Simulation summary

With DFT-r2SCAN, we obtain for a Ba2TiS3Se(010) slab (Immm) (12.2 Å thick) an ionization energy of 4.54 eV.
Calculations on a CdZn3Se2Te2(11-20) slab (R3m) (10.5 Å thick) with DFT-r2SCAN yield an ionization energy of 5.65 eV.
As measured, CeO2 (Fm-3m) has an ionisation energy of 7.7 eV (film, (111) face, photoelectron spectroscopy). Calculations on the (111) surface of ceria (CeO2) (Fm-3m) (9.3 Å film) with DFT-r2SCAN yield an ionization energy of 6.55 eV.
With DFT-r2SCAN, we obtain for a SrCaSi(110) slab (F-43m) (5.2 Å thick) an ionization energy of 2.87 eV.
With DFT-r2SCAN, we obtain for the (100) surface of Li4OBr2 (I4/mmm) (7.8 Å film) an ionization energy of 5.98 eV.
Calculations on a β-KBH4(100) slab (7.0 Å thick) with PBEsol+D3(BJ) yield an ionization energy of 6.23 eV.
Calculations on the (11-20) surface of NaCuBrI (P3m1) (10.8 Å film) with AM05 yield an ionization energy of 4.28 eV.
With SCAN, we obtain for the (010) surface of Ba2SeTe (Pmmn) (16.9 Å film) an ionization energy of 4.36 eV.
Calculations on the (11-20) surface of In3AlAs4 (P3m1) (10.5 Å film) with DFT-r2SCAN yield an ionization energy of 5.31 eV.
With r²SCAN+D3(BJ), we obtain for a sheet of W2MoS6 (Cm) (N = 2 layers) (remark: doubtful) an ionization energy of 5.50 eV.
Calculations on a Ga2AlBAs4(010) slab (Cm) (3.8 Å thick) with r²SCAN+rVV10 yield an ionization energy of 5.61 eV.
With DFT-PBEsol, we obtain for an ordered Cd0.5Hg0.5Te(11-20) slab (P3m1) (9.2 Å thick) an ionization energy of 5.21 eV.
With DFT (LDA), we obtain for an In3P2Sb(110) slab (Cmc2_1) (12.7 Å thick) an ionization energy of 5.17 eV.
Calculations on a sheet of TiSnS3Se with DFT-PBEsol (remark: doubtful) yield an ionization energy of 5.93 eV.
Calculations on a Sr2Ti2As2OF2(100) slab (I4/mmm) (8.0 Å thick) with DFT-r2SCAN yield an ionization energy of 2.69 eV.
With DFT (LDA), we obtain for a sheet of ordered SnS0.5Se0.5 (Pmc2_1) (N = 2 layers) (remark: doubtful) an ionization energy of 4.73 eV.
Calculations on the (010) surface of BeCdHgTe3 (Cm) (4.3 Å film) with DFT-r2SCAN yield an ionization energy of 5.53 eV.
With DFT-r2SCAN, we obtain for a Hg2ZnO3(100) slab (Cmc2_1) (10.5 Å thick) an ionization energy of 5.34 eV.
With v2-sregTM, we obtain for the (010) surface of GaBiO4 (Cmmm) (10.1 Å film) an ionization energy of 7.73 eV.
Calculations on a CuSO4(101) slab (P-42c) (7.9 Å thick) with DFT-r2SCAN yield an ionization energy of 8.01 eV.
With mTASK, we obtain for an In2AlNP2(100) slab (Imm2) (9.4 Å thick) an ionization energy of 5.08 eV.
With WC, we obtain for an InAl4PSb4(100) slab (I-4) (9.6 Å thick) an ionization energy of 4.78 eV.
With HSE12s, we obtain for a Co2Ge3O8(100) slab (C2/m) (14.3 Å thick) an ionization energy of 6.44 eV.
With DFT-r2SCAN, we obtain for a sheet of HfSn2S2Se4 (C2/m) (N = 2 layers) an ionization energy of 6.17 eV.